Simulation summary

Task: estimate the HSE06+D3 result for In4Sb3As (P-43m).
Answer: V/N 31.8 Å³ per atom

Task: estimate the HSE result for La24GaTi7O48 (Cm).
Answer: computed E_gap 1.22 eV

Task: estimate the r²SCAN result for SrGaSiH(011̄1) (P3m1, trigonal) (remark: may be polar).
Answer: E_surf 1.05 J m-2

Q: What does r²SCAN give for barium cyanamide(1 1 2) (I4/mcm, tetragonal)?
A: The valence band maximum below the vacuum level is 3.83 eV.

Task: estimate the r²SCAN result for intermetallic Pr₂NiGa₁₂ (P4/nbm, tetragonal).
Answer: density 7.00 g/cm3, energy above the convex hull of competing phases -8 meV atom⁻¹ and density of states at the Fermi energy 0.23 per eV per atom

Q: What does the study of a defect in HSE06 (with r2SCAN+rVV10's lattice and size correction) give for Zn_Au in gold(II) sulfate (Pbca, orthorhombic)?
A: The HSE06 donor ionization energy is 1.30 eV, the acceptor transition level of the defect above the valence band maximum (HSE06) is 2.47 eV and the HSE06 ionization energy of the deepest defect level, measured from the nearer band edge is 1.30 eV.

Q: What does r²SCAN give for Sc₂Hf₂N₃ (scandium hafnium nitride) (C2/m, monoclinic)?
A: The formation enthalpy is -1.79 eV/atom.

Task: estimate the the study of doping limits (r2SCAN, against HSE06's band edges) result for Cd₂SnGeP₄ (I4̄, tetragonal).
Answer: n-type pinning energy below the CBM -0.16 eV, Fermi-level limit for hole doping, measured upward from the top of the valence band 0.16 eV and lower of the two doping limits, each measured into the gap from its band edge -0.16 eV

Task: estimate the HSEsol result for AuScO₂ (gold scandium oxide) (P6₃/mmc, hexagonal).
Answer: V/N 13.4 Å³ per atom

Task: estimate the r²SCAN result for the (1 0 0) facet of Zr₃Sn₂S₈ (zirconium tin sulfide) (C2/m, monoclinic).
Answer: E_surf 0.08 J m-2

Q: What does r²SCAN give for the (1 1 0) facet of LaCoN₃ (lanthanum cobalt nitride) (C2/m, monoclinic) (nonmagnetic calculation)?
A: The E_surf is 0.72 J m-2.

Task: estimate the r2SCAN+rVV10 result for RbAs (rubidium arsenide) (P2₁2₁2₁, orthorhombic).
Answer: formation enthalpy -0.58 eV/atom

Task: estimate the a search for hops corrected in HSE06 (with a learned potential, which alone relaxed some or all structures) result for SrCu3Sn4O12 (Im-3) (ion: O, by: vacancy, directions: 3) (remark: here with no correction for the supercell's size).
Answer: O vacancy migration barrier for 3D diffusion (HSE06) 0.93 eV

Task: estimate the RPBE result for the (1 1 0) facet of In₇AlSb₈ (indium aluminum antimonide) (F4̄3m, cubic) (remark: relaxed again to a volume 9% larger than its try's).
Answer: RPBE ΔE_ads(*O) -0.15 eV, adsorption energy of CO calculated with the RPBE functional -0.42 eV and O adsorption energy minus CO adsorption energy (RPBE) 0.26 eV

Q: What does r2SCAN+rVV10 give for the (001) surface of Dy2Te4SO14 (P-1) (remark: 4f levels left out)?
A: The IE (semilocal DFT) is 7.68 eV and the semilocal EA is 3.68 eV.

Q: What does r²SCAN give for intermetallic Th₃Ru (Pnma, orthorhombic)?
A: The formation enthalpy is -0.32 eV/atom.

Task: estimate the HSE06+D3 result for Sr₂SeBr₂ (P3̄m1, trigonal).
Answer: formation enthalpy -2.35 eV/atom

Task: estimate the PET-MAD, on structures that it relaxed and DFT didn't result for osmium diselenide(1 0 0) (Pa3̄, cubic) (remark: on (100), next to Os).
Answer: MLIP activation barrier Ea for CH₄ dissociation from the gas phase at MLIP-optimized geometries 0.20 eV, MLIP activation barrier Ea for dissociation of adsorbed CH₄ at MLIP-optimized geometries 0.55 eV, MLIP transition-state energy for CH₄ dissociation on MLIP-relaxed structures 0.20 eV and MLIP energy of adjacent coadsorbed CH₄ fragments (MLIP-relaxed structures) 0.13 eV

Q: What does r²SCAN give for parkerite-type Rh₃Bi₂S₂?
A: The V/N is 20.1 Å³ per atom.

Q: What does r²SCAN give for intermetallic CaGa (R3̄m, rhombohedral)?
A: The bulk elastic modulus is 31 GPa.

Q: What does r2SCAN, against HSE06's band edges give for Clᵢ in moganite-type aluminum phosphate (P2/c, monoclinic)?
A: The depth of the donor charge transition level from the CBM is 5.26 eV, the acceptor charge transition level referenced to the VBM is 2.59 eV and the deepest defect transition level, from the nearer of the VBM and CBM is 2.59 eV.

Q: What does r²SCAN give for intermetallic Hf₃OsCu₂(1 1 3) (P4/mmm, tetragonal)?
A: The E_surf is 2.16 J m-2.

Task: estimate the G₀W₀@r2SCAN (with r2SCAN's spin-orbit coupling added) result for Cd₄Se₃S (P4̄3m, cubic).
Answer: computed smallest direct gap from G0W0 with spin-orbit coupling 1.73 eV and computed minimum direct gap minus fundamental gap from G0W0 with spin-orbit coupling 0.00 eV

When SrHfO3 (Pnma) is measured, the band gap is 6.1 eV (film, spectroscopic ellipsometry). When SrHfO3 (cubic perovskite, Pm-3m) is measured, the band gap is 6.1 eV.
Task: estimate the HSE result for strontium hafnate (R3̄, rhombohedral).
Answer: computed min. direct gap 6.25 eV and computed band gap including spin-orbit coupling 6.17 eV